Within BLYP, Rb2MnCl4Br2 (I4/mmm) is found to have a cell volume per atom of 30.6 Å³/atom.

Within PET-OMat-S (machine-learned potential), AgCo₂Ru (#156) (at 3 gigapascals) is found to have a cell volume per atom of 13.2 Å³/atom.

In₂Al₅As₄Bi₃ (#160) was studied in LDA, where its cell volume per atom equals 27.2 Å³/atom.

Within LDA, Cu3Au-type Ir₃Ti is found to have a cell volume per atom of 13.8 Å³/atom. When Ir3Ti (Pm-3m) is measured, the volume is 14.36 Å³/atom (diffraction).

Within PET-MAD-S 1.6 (machine-learned potential), AgAu₂SrGe (#44) is found to have a cell volume per atom of 22.2 Å³/atom.

Within PBEsol, ZnMgTe₂ (#26) (-1.2% (100) biaxial strain) is found to have a cell volume per atom of 30.2 Å³/atom.

wurtzite SiGe (#186) (at 2 gigapascals) was studied in HSE06, where its cell volume per atom equals 20.9 Å³/atom.

Sr2SnF8 (C2/m) was studied in HSE06, where its cell volume per atom equals 16.0 Å³/atom.